monoclinic C$_2$N$_2$Se$_2$Zn (space group P2$_1$/c, #14) by rVV10 → theoretical E$_g$ 2.50 eV
tetragonal AuCu$_3$ (space group I4/mmm, #139), +4.5% [001] uniaxial strain by optB86b-vdW → theoretical E$_g$ 0.00 eV; vs experiment: unstrained AuCu3 (phase not stated): band gap 0 eV (metallic, no gap)
triclinic Cu$_2$SSe$_3$SnZn (space group P1, #1), -1.5% [001] uniaxial strain by DFT-PBEsol → theoretical E$_g$ 0.00 eV; vs experiment: Cu2ZnSn(S0.25Se0.75)4 (alloy, kesterite, I-4): optical gap 1.1 eV (film, solar cell absorber, S/(S+Se) ratio by EDS, external quantum efficiency)
SnC (space group P63/mmc) by hybrid DFT (HSE06) → theoretical E$_g$ 0.58 eV
monoclinic HfS$_2$Te$_4$Zr$_2$ (space group Cm, #8) by optB88-vdW → theoretical E$_g$ 0.00 eV
K2TlPO4 (space group Imm2), +0.75% biaxial strain in the (001) plane by DD-RSH-CAM → theoretical E$_g$ 6.78 eV
In3BN2P2 (space group P3m1), -1.2% biaxial strain in the (0001) plane by DFT (LDA) → theoretical E$_g$ 0.00 eV
cubic CCa$_2$ (space group Fm$\bar{3}$m, #225) by hybrid DFT (HSE06) → theoretical E$_g$ 0.83 eV
tetragonal Al$_8$CoNiRh$_6$ (space group I4/mmm, #139), biaxially strained by +1.5% in the (001) plane by hybrid DFT (HSE06) → theoretical E$_g$ 0.00 eV
BaMgSeSO8 (space group R3), at 7.5 GPa by DFT (r2SCAN) → theoretical E$_g$ 5.15 eV
trigonal InO$_3$Si (space group P$\bar{3}$1m, #162) by DFT-PBEsol → theoretical E$_g$ 1.79 eV
tetragonal tricesium hexafluoroaluminate (space group I4/m, #87) by GW (G₀W₀@HSE06) → theoretical E$_g$ 10.40 eV
InGaCrAlO6 (space group R3), spins parallel by HISS → theoretical E$_g$ 5.26 eV
orthorhombic SSeSn (space group Pmn2$_1$, #31) by B1WC → theoretical E$_g$ 1.60 eV; vs experiment: SSeSn (alloy, P-3m1): band gap 1.59 eV (nanostructure, diffuse reflectance)
trigonal CsIO$_6$Pd (space group P312, #149) by hybrid DFT (HSE06) → theoretical E$_g$ 3.16 eV
monoclinic sulphur (space group C2/m, #12) by Hartree-Fock (remark: doubtful) → theoretical E$_g$ 7.07 eV; vs experiment: S (Fddd): band gap 2.6 eV (300 K)
orthorhombic gallium vanadate (space group Cmcm, #63), +1.5% strain along the [100] axis, no transverse cell relaxation by hybrid DFT (HSE06) → theoretical E$_g$ 4.74 eV
hexagonal Co$_5$Ir (space group P$\bar{6}$2m, #189) by hybrid DFT (HSE06) → theoretical E$_g$ 0.00 eV
Ta3Nb2VAs3P3 (space group C2), +3% uniaxial strain along [001] by DFT-PBEsol → theoretical E$_g$ 0.00 eV
rhombohedral Ag$_3$FrK$_2$Sb$_2$ (space group R$\bar{3}$m, #166) by MS1 → theoretical E$_g$ 1.25 eV
Mg2Hf2SbAs (space group Cmcm), +1% biaxial strain in the (001) plane by r2SCAN+D3(BJ)-ATM → theoretical E$_g$ 0.00 eV
tetragonal AgAlGeO$_4$ (space group I$\bar{4}$, #82), I$\bar{4}$ ordering, 33% unlike pairs by hybrid DFT (HSE06) → theoretical E$_g$ 2.43 eV
Pd2SnS6 (space group C2/m) by HSE06+D3(BJ) → theoretical E$_g$ 0.85 eV
Sc3InGaN5 (space group Imm2) by hybrid DFT (HSE06) → theoretical E$_g$ 2.14 eV
monoclinic Ag$_2$F$_4$O$_2$Ru (space group C2/m, #12), biaxially strained by -3% in the (010) plane by TPSSh → theoretical E$_g$ 1.59 eV
Rh2NiAg3 (space group C2/m) by hybrid DFT (HSE06) → theoretical E$_g$ 0.00 eV
trigonal CaO$_8$STeZn (space group P3m1, #156) by DD-r2SCANH → theoretical E$_g$ 6.02 eV
trigonal Ge$_4$SSn$_2$Te$_5$ (space group P3m1, #156) by hybrid DFT (HSE06) → theoretical E$_g$ 0.43 eV
orthorhombic CNRb (space group Pmmn, #59) by hybrid DFT (HSE06) → theoretical E$_g$ 6.92 eV
LaAlF6 (space group Fm-3m), +2% uniaxial strain along [110], other dimensions held by hybrid DFT (HSE06) → theoretical E$_g$ 9.16 eV
monoclinic Hf$_4$Ni$_2$PdPtSi$_4$ (space group Pm, #6) by HSE03 → theoretical E$_g$ 0.74 eV
orthorhombic CoFe$_2$MnNi (space group Fmm2, #42), -1% [010] uniaxial strain by hybrid DFT (HSE06) → theoretical E$_g$ 0.00 eV